r²SCAN predicts that K4IBrCl2F4 [#38] has a distance from chlorine to the furthest atom in its first coordination sphere of 2.642 Å.

HSE predicts that ZrNb3C3 [#160] has a volume of 12.8 Å³ per atom.

DFT-LDA gives ordered AlP0.75As0.25 [#121] (+2.4% [001] uniaxial strain) a volume of 20.8 Å³ per atom.

r²SCANh predicts that CsAlBiH [#156] has a volume of 30.2 Å³ per atom.

HSE predicts that HfZr2Al [I4/mmm] (remark: doubtful: it includes the strain energy of another functional's geometry) has a formation enthalpy of -0.25 eV per atom.

DFT-LDA gives Ba2TiSnS6 [#225] a formation enthalpy of -1.44 eV per atom.

HSE gives LuSc3Zn2In2 [I4mm] an average DOS within approximately ±0.4 eV of the Fermi level of 0.478 states/eV per atom, a Voigt–Reuss–Hill shear modulus of 42.04 GPa, a Hill Young's modulus EH of 105.7 GPa, a Γ-point frequency of the computational cell's topmost phonon branch of 239.2 1/cm, a formation energy referenced to the P4/mmm phases of Sc2ZnIn and Lu2ZnIn of 5.745 meV/atom and a VRH Poisson's ratio of 0.257.

In the lab, unstrained GeTe (Fm-3m) shows a volume of 26.81 Å³/atom (diffraction). GGA-PBEsol gives rhombohedral GeTe (+0.5% [1-100] uniaxial strain) a volume of 26.2 Å³ per atom.

AM05+SOC gives NbPd [#123] an average DOS within approximately ±0.2 eV of the Fermi level of 0.775 states/eV per atom.

PET-MAD-S 1.6 (machine-learned potential) predicts that Zn3Cd3SeTe5 [#156] has a C44 of 14.57 GPa, a VRH Poisson's ratio of 0.318, a longitudinal acoustic velocity (polycrystalline average) of 3.439 km s⁻¹, a polycrystalline transverse sound velocity of 1.775 km s⁻¹ and a θD from the mean sound velocity of 188.8 K.

PET-MAD-S 1.6 (machine-learned potential) gives ordered NaAgCl1.5Br0.5 [#123] a polycrystalline transverse sound velocity of 1.764 km s⁻¹ and a θD from the mean sound velocity of 208.5 K.

SCAN0 gives MgZn2SeTe2 [#156] (+1.2% [0001] uniaxial strain) a theoretical band gap of 2.30 eV.

MS1 predicts that ordered Mg0.75Zn0.25O [#65] has a volume of 9.5 Å³ per atom.

optB86b-vdW gives Ti2AlN [#160] an average DOS within approximately ±0.4 eV of the Fermi level of 0.460 states/eV per atom.

r²SCAN gives WRu3Al2 [#123] (under biaxial strain of +2% in the (100) plane, other dimensions fixed) an average DOS within approximately ±0.2 eV of the Fermi level of 0.487 states/eV per atom and an average in-plane stress (tensile positive) of 10.18 GPa.

r²SCAN predicts that ScRhPt2 [#123] (-1% [100] uniaxial strain) has a theoretical band gap of 0.00 eV.

MACE-MPA-0 (machine-learned potential) predicts that TiMo5Ir2 [#115] has a Voigt–Reuss–Hill shear modulus of 66.50 GPa, a Hill Young's modulus EH of 182.4 GPa, a C11 of 386.7 GPa, a C12 of 145.7 GPa, a C13 of 189.1 GPa and a C33 of 314.3 GPa.

r²SCAN predicts that Sc2RuFe [#123] (remark: doubtful) has a mean Fermi speed of 3.145 10⁵ m/s, a Voigt–Reuss–Hill shear modulus of 41.23 GPa, a Hill Young's modulus EH of 109.3 GPa, a C11 of 174.5 GPa, a C12 of 43.61 GPa and a C13 of 82.11 GPa.

optB86b-vdW gives BaInPdCd [#160] a volume of 28.0 Å³ per atom.

In experiments on Se (P3221) at ambient pressure, the smallest direct gap is 1.95 eV (at an unstated temperature). DD-PBE0 predicts that rhombohedral Se [#148] (external pressure of 4 GPa) has a theoretical lowest direct bandgap of 1.470 eV.

r²SCAN gives Cd4PbS4Se [R3m] an electron effective mass m* of 0.26 mₑ.

optB88-vdW predicts that Co3CuAl2 [P4mm] (+1.5% biaxial strain in the (001) plane) has an average DOS within approximately ±0.2 eV of the Fermi level of 0.782 states/eV per atom, a spin polarisation in the vicinity of the Fermi level of -40.09 %, a maximum atom-resolved spin moment of 1.344 μB, a total energy per atom referenced to zero strain of 2.102 meV/atom and an average in-plane stress (tensile positive) of 1.964 GPa.

PET-OMat-S (machine-learned potential) predicts that ordered Cs2CaTe1.5S0.5 [#8] has a formation enthalpy of -1.32 eV per atom.

SCAN gives Fe3PdP [Pm-3m] a theoretical band gap of 0.00 eV.